Calculated properties

Compound	Symmetry	System	Functional	Remark	Result	experiment
rhombohedral NaInS2	R3m, #160	-	r2SCAN	-	computed bandgap 2.3 eV	NaInS2 (R-3m): band gap = 2.3 eV
TaNb2Rh3	P4/mmm	-	HSE06	-	computed bandgap 0.0 eV	-
monoclinic La2GaSbTe6	Cm, #8	lattice fixed to that of La2InSbTe6	rVV10	without LO-TO splitting	highest optical phonon frequency at Γ 203 1/cm	-
tetragonal Ag5AuCu2	I4/mmm, #139	-	PBEsol	doubtful	ab-plane electron-phonon resistivity at 300 K 2.882 μΩ·cm; electron-phonon interaction constant lambda 0.161	-
orthorhombic Cs2Ag2TiSe4	C222, #21	-	rMS-RPBEl	-	computed minimum direct band gap 1.959 eV	-
cubic CrMn2Ga	Fm-3m, #225	-	BLYP	doubtful	total magnetic moment per atom 0.9 Bohr magnetons per atom	-
rhombohedral SiH	R-3m, #166	-	r2SCAN+D3(BJ)	-	unit-cell edge length a 3.865 Å; c-axis lattice parameter 14.60 Å; theoretical density 1.535 g/cc; avg. NN distance rNN 1.487 Å	-
tetragonal indium monobismuthide	P4/nmm, #129	shear strain of +2.25% between the [100] and [001] directions	r2SCAN	doubtful: it relaxed to a cell whose proportions differ from the given one's by over 8%	lowest zone-centre optic mode frequency (negative when imaginary) 40.97 1/cm	-
trigonal YHf2N3	P-3m1, #164	-	LDA	-	electronic density of states near the Fermi level (within about 0.2 eV) 0.252 states/eV per atom	-
monoclinic Rb2MgZnSTe2	Cm, #8	lattice fixed to that of K2MgZnSTe2	r2SCAN	without LO-TO splitting	highest optical phonon frequency at Γ 403 1/cm	-
PbHg3S4	I-42m	-	LDA	doubtful: it includes the strain energy of another functional's geometry	formation energy -0.2 eV per atom	-
cubic FrAlO2	Fd-3m, #227	-	r2SCAN0	-	cell volume per atom 17 Å^3/atom	-
B3 magnesium telluride	-	-	DSH	-	computed minimum direct band gap 3.733 eV	band gap = 3.6 eV
BaAs2B2O7	R32	-	PBEsol	-	low-frequency dielectric constant 11	-
monoclinic LiTl4Br3I2	C2/m, #12	-	PET-MAD-S 1.6 (machine-learned potential)	-	lowest zone-centre optic mode frequency (negative when imaginary) -121.7 1/cm	-
monoclinic Cs2Al2N2S	C2/m, #12	-	PBEsol+D3(BJ)	-	formation energy -1.0 eV per atom	-